Q: What does PET-OMat-S (machine-learned potential) give for trigonal Ga3CuSc2 (P3m1, no. 156)?
A: The mean atomic volume is 17.5 Å³/atom.

In the lab, GaCd2AgS4 (Pmn21) shows a volume of 23.30 Å³/atom (293 K, diffraction).
Task: estimate the PBEsol result for tetragonal GaCd2AgS4 (I-42m, no. 121).
Answer: mean atomic volume 22.8 Å³/atom

Task: estimate the HSE12s result for monoclinic GaAlTe3 (Cc, no. 9).
Answer: mean atomic volume 32.4 Å³/atom

Q: What does r²SCAN+rVV10 give for monoclinic Zr2C (C2/m, no. 12)?
A: The mean atomic volume is 17.2 Å³/atom.

Task: estimate the PBEsol result for tetragonal In2MgGeN4 (I-42m, no. 121).
Answer: mean atomic volume 13.6 Å³/atom

Q: What does PET-MAD-S 1.6+D3(BJ) (machine-learned potential) give for monoclinic ordered In0.5Ga0.5Br3 (C2, no. 5)?
A: The mean atomic volume is 29.3 Å³/atom.

Task: estimate the r²SCAN result for tetragonal BiCa4Te2Br (I4/mmm, no. 139) (at 0.5 GPa).
Answer: mean atomic volume 31.9 Å³/atom

Q: What does SevenNet-l3i5 (machine-learned potential) give for tetragonal Ga6PdY (P4/mmm, no. 123)?
A: The mean atomic volume is 19.1 Å³/atom.

Task: estimate the r²SCAN result for Ga3YN4 (R3m).
Answer: mean atomic volume 12.9 Å³/atom

Q: What does LDA give for orthorhombic WV (Cmmm, no. 65)?
A: The mean atomic volume is 14.0 Å³/atom.

Task: estimate the PBEsol result for tetragonal Al2GaBN4 (I-42m, no. 121) (-1% biaxial strain in the (001) plane).
Answer: mean atomic volume 9.3 Å³/atom

Q: What does PBEsol give for orthorhombic Co2NiFe3 (Cmmm, no. 65)?
A: The mean atomic volume is 11.0 Å³/atom.